DFT results

## CeS [Fm-3m]
DFT (PBE) results
net magnetization: 0.00 μ_B/atom

## PbF$_{2}$ [P$\bar{3}$m1]
DFT (PBE) results
net magnetization: 0.00 μ_B/atom

## MgBeH$_{4}$ [I4$_{1}$/amd]
r2SCAN meta-GGA results
net magnetization: 0.00 μ_B/atom

## CdNpO$_{4}$ [Cmmm]
r2SCAN meta-GGA results
net magnetization: 0.00 μ_B/atom

## pyrochlore Lu$_{2}$Ge$_{2}$O$_{7}$ [Fd$\bar{3}$m]
HSE06 hybrid DFT results
net magnetization: 0.00 μ_B/atom

## Fe$_{3}$Pt [Fm$\bar{3}$m]
r2SCAN meta-GGA results
net magnetization: 2.35 μ_B/atom
experiment: Fe3Pt (Cu3Au (L1_2) type, ordered, Pm-3m): saturation moment per atom 2.2 μB (extrapolated to 0 K, magnetization)

## KCuZrTe3 [Cmcm]
r²SCAN+rVV10 results
net magnetization: 0.00 μ_B/atom

## MgTiPt2As2 [I-42d]
r2SCAN meta-GGA results
net magnetization: 0.00 μ_B/atom

## Fe$_{3}$Co$_{3}$Si$_{2}$ [P$\bar{4}$m2]
r²SCAN+rVV10 results
net magnetization: 1.38 μ_B/atom
experiment: Fe1.5Co1.5Si (alloy, Fm-3m): saturation moment per atom 1.405 μB (1.8 K, SQUID magnetometry)

## NaLiCoN [Amm2]
r2SCAN meta-GGA results
net magnetization: 0.00 μ_B/atom

## NaPd$_{3}$B [P6/mmm]
r2SCAN meta-GGA results
net magnetization: 0.00 μ_B/atom

## CaRu$_{2}$As$_{2}$ [I4/mmm]
r2SCAN meta-GGA results
net magnetization: 0.00 μ_B/atom

## Hg$_{2}$Ni$_{3}$F$_{15}$ [P1]
r²SCAN+U results
remark: the magnetic order is undecided
net magnetization: 0.05 μ_B/atom

## PbGeF$_{6}$ [R$\bar{3}$]
HSE06 hybrid DFT results
net magnetization: 0.00 μ_B/atom

## Bi$_{2}$O$_{2}$(SeO$_{3}$) [Cc]
r²SCAN+rVV10 results
net magnetization: 0.00 μ_B/atom

## La$_{3}$PrFe$_{4}$O$_{12}$ [Pm]
r²SCAN+U results
remark: 4f moments left out
net magnetization: 0.00 μ_B/atom